DFT results

PET-OMat-S (machine-learned potential) gives MoPI in #186 (remark: doubtful: it includes the strain energy of another functional's geometry) an enthalpy of formation of 0.01 eV/atom.

DFT-r2SCAN predicts that the Hf-Ag compound Hf$_{2}$Ag in #139 (remark: doubtful: it includes the strain energy of another functional's geometry) has an enthalpy of formation of -0.11 eV/atom.

DFT-PBE gives WSSe in #8 (remark: doubtful: it includes the strain energy of another functional's geometry) an enthalpy of formation of -0.67 eV/atom.

WC gives a sheet of Zr2Sn2S4Te3Se (remark: doubtful: it includes the strain energy of another functional's geometry) an enthalpy of formation of -0.75 eV/atom.

DFT-PBE predicts that Y3Sc2InN6 in Cm (remark: doubtful: it includes the strain energy of another functional's geometry) has an enthalpy of formation of -1.40 eV/atom.

PET-OMAD-S (machine-learned potential) predicts that Sc2Al3GaN6 in Cm has an enthalpy of formation of -1.33 eV/atom.

MACE-MPA-0 (machine-learned potential) gives the Nb-Mo-Co compound NbMo$_{3}$Co$_{8}$ in #115 an enthalpy of formation of -0.01 eV/atom.

DFT-r2SCAN predicts that TiAg in P4/nmm has an enthalpy of formation of -0.06 eV/atom. As measured, TiAg (P4/nmm) has a formation enthalpy of -3.199 kJ/mol, or -0.01658 eV/atom (powder, direct synthesis calorimetry).

DFT-PBEsol gives Hg$_{4}$TeS$_{3}$ in #215 an enthalpy of formation of -0.14 eV/atom.

TPSS predicts that tungsten hafnium vanadium oxide (WHf$_{2}$VO$_{8}$) in #21 (remark: doubtful: it includes the strain energy of another functional's geometry) has an enthalpy of formation of -2.77 eV/atom.

PBE+D3(BJ) gives a sheet of Sb$_{2}$Se$_{2}$Te in #160 (1-layer slab) an enthalpy of formation of -0.14 eV/atom.

DFT-PBE gives HgZnSSe in R3m (remark: doubtful: it includes the strain energy of another functional's geometry) an enthalpy of formation of -0.45 eV/atom.